According to HSE06@PBE, the (001) surface plane of HfOS (P2₁3, cubic) (thickness t = 8.4 Å) has a theoretical band gap of 3.31 eV.
According to r²SCAN, the (11-20) surface of ScY2AlO6 (P-6m2) (5.3 Å film) has a surface energy of 1.32 J/m2.
At the PBE+D3(BJ) level, a 2D sheet of BiSb₃Se₃Te₃ (Cm, monoclinic) (1-layer slab) shows a mean distance to the nearest neighbour of 2.868 Å, a height between the outermost atoms of 7.421 Å, a lattice constant a of 4.151 Å and a lattice constant b of 7.186 Å.
According to MACE-MPA-0 (machine-learned potential), a neutral Zn vacancy (site 2 of 3) in Mg3Zn3S5Se (P3m1) (48-atom cell, from the pure elements) has a defect formation energy of 3.71 eV.
Experiment gives GeBi2Te4 (R-3m) a formation enthalpy of -149.8 kJ/mol (298 K, EMF). At the rVV10 level, GeBi₂Te₄ (R3m, rhombohedral) shows an energy of formation of -0.18 eV/atom.
According to PBE, the (100) surface plane of Co₂NiSi₆ (I4/mmm, tetragonal) (thickness t = 3.8 Å) has a work function of 4.71 eV.
At the PBE level, the (100) surface plane of IrCoGeSi (P2₁, monoclinic) (thickness t = 4.6 Å) (remark: doubtful: the gap is so narrow that the bands may be crossed or inverted) shows a theoretical band gap of 0.05 eV.
According to MACE-MPA-0 (machine-learned potential), the (100) surface plane of t-HfO₂ (thickness t = 7.1 Å) has a surface energy of 0.97 J/m2.
At the vdW-DF-cx level, a 2D sheet of TiMoTe₄ (Pmn2₁, orthorhombic) (2L) (remark: doubtful) shows a work function of 4.95 eV.
According to MACE-MPA-0+D3(BJ) (machine-learned potential), a sheet of As2Se3 (P21/c) (2 layers) has a cleavage energy of 0.34 J/m2.
According to PBE, Ga5AlN6 (R3) has a shear modulus (Hill average) of 106.5 GPa, a Young's modulus (Hill average) of 265.9 GPa, an elastic constant C11 of 331.0 GPa and an elastic constant C12 of 115.5 GPa.
At the PBE level, a neutral Li interstitial in InGa2Bi3 (P3m1) (24-atom cell) shows a largest shift of a host atom of 0.212 Å.
At the r2SCAN+rVV10 level, MgPb (C2/m, monoclinic) shows a density of states within about 0.2 eV of the Fermi level of 0.421 states/eV per atom and a mean Fermi velocity of 9.702 10⁵ m/s.
According to r2SCAN+rVV10, the (010) surface plane of oP10-FeB₄ (thickness t = 5.3 Å) has a density of states within about 0.2 eV of the Fermi level of 0.323 states/eV per atom, a spin polarisation near the Fermi level of -23.65 % and a largest spin moment on one atom of 1.244 μB.
According to MACE-MPA-0+D3(BJ) (machine-learned potential), a neutral vacant scandium site (site 1 of 3) in Sc₃InAlN₅ (Imm2, orthorhombic) (30-atom simulation cell, with respect to the elemental phases) has a defect formation energy of 7.75 eV.
According to PET-OMat-S (machine-learned potential), a neutral vacant mercury site in Mg₆HgSn (P4/mmm, tetragonal) (32-atom simulation cell, with respect to the elemental phases) has a defect formation energy of 1.36 eV.
At the PBEsol level, YNbO₄ (P2₁, monoclinic) (remark: doubtful: it includes the strain energy of another functional's geometry) shows an energy of formation of -3.17 eV/atom.
At the optB88-vdW level, a 2D sheet of WSSe (P-3m1, trigonal) (2L) shows an ionization energy of 4.75 eV.
According to PBE, a neutral Zn vacancy (site 3 of 4) in MgCdZn4O6 (Cm) (36-atom cell) has a net spin moment of the cell of 1.909 μB and a largest spin moment on one atom of 0.268 μB.
At the PBEsol level, ordered Al₀.₇₅In₀.₂₅ (I4/mmm, tetragonal) shows a density of states within about 0.4 eV of the Fermi level of 0.463 states/eV per atom.
According to r²SCAN, Co₂RhIr (Pmm2, orthorhombic) has a net moment of 1.46 μB/atom.
Measurements on ZnCO3 (R-3c) find a volume of 9.39 Å³/atom (diffraction). According to PBE+D3(BJ), smithsonite (ZnCO3) (R-3c) has a volume of 9.6 Å³/atom.
At the PBE level, the (0001) surface plane of Cu₂Al₃ (P-3m1, trigonal) (thickness t = 15.2 Å) shows a surface energy of 1.15 J/m2.
When SiO2 (phase not stated) is measured, the electron affinity is 0.9 eV. At the PBEsol+D3 level, the (0001) surface plane of alpha-quartz SiO₂ (P3₂21, trigonal) (thickness t = 5.4 Å) shows an electron affinity of 4.71 eV.